Compound  Symmetry  System  experiment  Theory  Remark  Result
BaSrZrNbO6  P4mm  -  -  r2SCAN meta-GGA  -  maximum atomic magnetic moment μ_max 0.25 μ_B; saturation magnetization 0.00 T; magnitude of the spin polarization at the Fermi level 0.00 %; energy gain of the FM state over the most stable alternative spin configuration -14 meV per magnetic atom
B3 beryllium telluride  -  -  -  r2SCAN+rVV10  -  largest principal value of the r2SCAN BTE lattice thermal conductivity tensor at 300 K 83.41 W/m·K
Cu3AsS4  I-42m  -  band gap 1.2 eV  HSE06 hybrid DFT  -  calculated band-gap energy 0.7 eV
InCrTeO6  P-31c  -  -  r2SCAN meta-GGA  without LO-TO splitting  highest phonon wavenumber at q = 0 (without LO–TO splitting) 739 1/cm
CsNdMnS3  Cmcm  -  -  HSE06 hybrid DFT  4f levels left out  calculated smallest direct gap 3.01 eV
potassium tungstate  C2/m  -  -  AMSET without the carriers' screening of phonons (r2SCAN's bands fitted to HSE06's, with spin-orbit coupling)  -  POP share of the total hole scattering rate at 900 K (pure crystal) 98 %; AMSET p-type PF_best/PF_worst at 900 K and the optimal doping for the best axis 1.7; (S²σ)_max for hole doping along the highest-PF axis (AMSET, T = 900 K) 0.3 μW/(cm K²); σ (p = 10¹⁹ cm⁻³, 900 K, AMSET) 0.00 S/cm; μp from AMSET at 900 K and 10¹⁹ holes/cm³ 0.0 cm2/V·s
chalcopyrite silver aluminum telluride  -  temperature: 300, grain: 20, mass of: Ag, mass: 63.5  -  Boltzmann equation in r2SCAN, with Ag's mass set to 63.5  -  κl,avg (T = 300 K, grain size 20 nm, BTE/r2SCAN, mass of one species altered) 0.88 W/m·K
Ag2PdO2  Immm  -  -  HSE06 hybrid DFT  -  calculated smallest direct gap 2.24 eV
TaCoNi2  Pmmn  -  -  r2SCAN meta-GGA  -  density 12.33 g/cm3; formation energy with respect to competing phases 3 meV/atom; energy of cohesion 5.73 eV atom⁻¹; DOS at EF 0.39 per eV per atom
Ta4GaSi  I422  -  -  r2SCAN meta-GGA  -  ratio of the second-largest to the largest principal plasma energy 0.53; flat-surface solar absorptance 45 %; light transmittance τv of a layer of thickness 10 nm under daylight illumination 20 %; localised surface plasmon Q factor (−ε1/ε2) for 633 nm light 0.00; reflectance at 633 nm 52 %; polarization contrast in reflectance at 633 nm 9 points
Y3Zr2N4  P-3m1  -  -  DFT (PBEsol)  -  calculated band-gap energy 0.0 eV
BaCaSn2  Cmcm  -  -  r2SCAN meta-GGA  -  density 5.03 g/cm3; formation energy with respect to competing phases 35 meV/atom; energy of cohesion 3.42 eV atom⁻¹; DOS at EF 0.32 per eV per atom
Sc2ZrN3  Immm  pair: Sc Zr  -  PET-MAD, in a cluster expansion on structures that the potential relaxed and DFT didn't  -  fraction of antisite defects at 1000 K (ML potential cluster expansion) 66.7 %; ordering energy from an MLIP-based cluster expansion 3 meV/atom
In4S3  Pnnm  -  -  HSE06 hybrid DFT  -  calculated band-gap energy 1.0 eV
CaNb2N3  P63/mcm  (11-20) surface  -  r2SCAN meta-GGA  -  surface energy per unit area 1.8 J/m^2
La2Mn3IrSi4  P-4m2  -  -  r2SCAN meta-GGA  -  mean atomic volume 18 Å³/atom
MgZnO2  Pmc21  -  -  r2SCAN meta-GGA  -  density 4.28 g/cm3; formation energy with respect to competing phases 51 meV/atom; energy of cohesion 4.47 eV atom⁻¹
YV3O9  P2_1/m  -  -  r2SCAN meta-GGA  -  r2SCAN-BTE κl ∥ a at 300 K 1.69 W/m·K; b-axis κl at T = 300 K obtained by solving the BTE with the r²SCAN functional 2.87 W/m·K; κL along c at 300 K (r2SCAN-BTE) 1.99 W/m·K; r2SCAN BTE mean free path Λ50 at 50% thermal conductivity accumulation at 300 K 5.6 nm; lattice contribution to the thermal conductivity at 300 K (directional average, single isotope per element, r2SCAN + BTE) 2.15 W/m·K; four-phonon scattering rate of heat-carrying phonons normalized to their total rate at 300 K (Boltzmann equation, r2SCAN functional) 12.0 %
HfTa2C3  Immm  -  -  Eliashberg theory (on r2SCAN's linear response, with PBEsol's spin-orbit correction)  -  intrinsic coherence length ξ0 (r²SCAN, SOC-corrected where applicable) 126 nm; λ × mean-squared phonon energy from r2SCAN (SOC correction included, if any) 1170 meV²; Allen-Dynes logarithmic average frequency ωln (r2SCAN, any SOC correction included) 23.9 meV
gadolinium niobate  C2/c  -  -  r2SCAN meta-GGA  -  r2SCAN BTE mean free path Λ50 at 50% thermal conductivity accumulation at 300 K 19.9 nm; four-phonon scattering rate of heat-carrying phonons normalized to their total rate at 300 K (Boltzmann equation, r2SCAN functional) 8.0 %
Mn2Fe5Al  P4/mmm  -  -  time-dependent r2SCAN  -  energy of the dominant peak in the electron energy-loss spectrum from time-dependent DFT 22.8 eV
Hf4ZrN6  C2/m  -  -  r2SCAN meta-GGA  -  enthalpy of formation -1.9 eV atom⁻¹
RuBe4  I4/m  -  -  r2SCAN meta-GGA  -  calculated band-gap energy 0.0 eV
(001) Zr4Ga3Ge surface  Pmm2  -  -  r2SCAN meta-GGA  -  surface energy per unit area 1.6 J/m^2
MgCu2-type dysprosium dialuminide  -  -  -  DFT (PBEsol)  -  electron-phonon resistivity at 300 K 47 micro-ohm cm
MgZn2Se3  Cc  -  -  r2SCAN meta-GGA  -  density 4.54 g/cm3; formation energy with respect to competing phases 13 meV/atom; energy of cohesion 3.09 eV atom⁻¹
K3I2Br  P-3m1  -  -  r2SCAN meta-GGA  -  net spin moment 0.0 μ_B/atom
ZrVSi  P4/nmm  -  -  r2SCAN+D4  -  bulk modulus B 165 GPa
Mo2C  Pbcn  (110) surface  Mo2C (phase not stated): work function 4.74 eV  r2SCAN meta-GGA  -  work function 3.8 eV
Sr4CaO5  R-3m  -  -  PBE0  without LO-TO splitting  highest phonon wavenumber at q = 0 (without LO–TO splitting) 490 1/cm
(100) half-Heusler MgNiSb surface  -  nonmagnetic calculation  -  r2SCAN meta-GGA  -  surface energy per unit area 1.2 J/m^2
In4AsP3  Amm2  -  -  r2SCAN+rVV10  -  enthalpy of formation -0.3 eV atom⁻¹